DFT results

compound; symmetry; case; theory; remark; result; experimental value
NaNbO3; R3c; F substituting for O, 1 in 18; r2SCAN+D3(BJ)-ATM; -; "calculated widest gap near the Fermi level 2.335 eV; calculated gap between filled and empty levels 0.000 eV"; undoped NaNbO3 (Pbcm): band gap 3.48 eV
trigonal CGe₂Si₂Sn; P3m1; substitutional Ga on the Sn site, 1 in 4; LDA; -; calculated gap between filled and empty levels 0.000 eV; -
Sn2Si3C4Ge; Cm; neutral Ge-on-Si antisite (next to 2 C), 30-atom cell, from the pure elements; PET-MAD-S 1.6 (machine-learned potential); -; defect formation energy 0.79 eV; -
rhombohedral HfSe₆Zr₂; R3̄; 2D sheet, 4 layers; r2SCAN+D3(BJ); -; hole mass (harmonic mean over directions) 0.209 m_e; -
Cu2ZnSiSe4; I-4; Al substituting for Zn, 1 in 4; r2SCAN+D3(BJ)-ATM; -; substitution energy 1.12 eV; -
β-Ge3N4; P63/m; (0001) surface, 4.6 Å film; PBE+D3(BJ); -; ionization potential 6.08 eV; -
monoclinic GeNiRuSi(100) slab; P2₁; 14.0 Å film; PBEsol; -; work function 4.37 eV; -
Ga2TeSe; P-6m2; neutral Se vacancy, 32-atom cell, from the pure elements; LDA; doubtful: it includes the strain energy of another functional's geometry; defect formation energy 3.21 eV; -
CdS; -; (110) slab, about 10 Å thick, with Se for the outermost S; PBEsol; -; calculated band gap 1.37 eV; -
CrB-type CaSi; Cmcm; -; revPBE; -; density of states within about 0.2 eV of the Fermi level 0.444 states/eV per atom; -
SrCaZr2O6; I-42m; -; PBE; -; energy of formation -3.29 eV per atom; -
Sr2SnS4; Ama2; neutral Sr vacancy (6-fold site), 28-atom cell; HSE06@PBE; -; "calculated widest gap near the Fermi level 2.128 eV; calculated gap between filled and empty levels 1.008 eV; net spin moment of the cell 1.999 μB; largest spin moment on one atom 0.248 μB"; -
orthorhombic Mo₃NbS₈; Imm2; substitutional N on the S site (site 4 of 4), 12.5% N; optB86b-vdW; doubtful: the average over energy may be far from the value at the Fermi level itself, and can even change the other way; density of states within about 0.4 eV of the Fermi level 0.252 states/eV per atom; -
orthorhombic NaO₆ScSe₂; Pnma; -; HSE06; -; "calculated widest gap near the Fermi level 5.359 eV; calculated gap between filled and empty levels 5.359 eV"; optical gap 5.5 eV (298 K, UV-vis diffuse reflectance)
wurtzite CdTe; -; neutral missing Cd atom, 36-atom cell; PBEsol; -; "mean outward shift of the defect site's first shell of neighbours -0.288 Å; largest shift of a host atom 0.315 Å"; -
wolframite-type O₄WZn(001) slab; -; 7.5 Å film; vdW-DF; -; ionization potential 7.41 eV; -
rhombohedral As₃Ga₂In₃P₂(112̄0) slab; R3m; 6.2 Å film; HSE06; -; calculated smallest direct gap 1.288 eV; -
β-BMo; Cmcm; -; LDA; -; energy of formation -0.59 eV per atom; BMo (phase not stated): formation enthalpy -21 kcal/mol (298 K)
rucklidgeite (Bi₂PbTe₄); -; neutral interstitial H, 28-atom cell, from the pure elements; r2SCAN+rVV10; doubtful: it includes the strain energy of another functional's geometry; defect formation energy 1.25 eV; -
monoclinic Cl₂F₂KRb₃; Pm; -; PBE; -; mean electron mass 0.51 electron masses; -
monoclinic Al₃In₃S₇; Pm; -; HSE06; -; calculated band gap 0.00 eV; -
rhombohedral GeMgO₃; R32; -; LDA; -; calculated band gap 2.65 eV; GeMgO3 (Pbca): optical gap 5.68 eV (polycrystal, 295 K, diffuse reflectance)
monoclinic GeP; C2/m; 2D sheet, 2 layers; PBE+D3(BJ); -; calculated band gap 0.71 eV; bulk GeP (C2/m): band gap 0.9 eV
BiF3; Pnma; (010) surface, 3.6 Å film; HSE06@PBE; -; electron affinity 3.63 eV; -